La3Re2O10 (C2/m): theory against experiment

Volume: calculated: r2SCAN 13.34 Å³/atom; SevenNet-l3i5 (machine-learned potential) 13.7 Å³/atom; PBE 13.64 Å³/atom | lab: 13.31 Å³/atom (diffraction)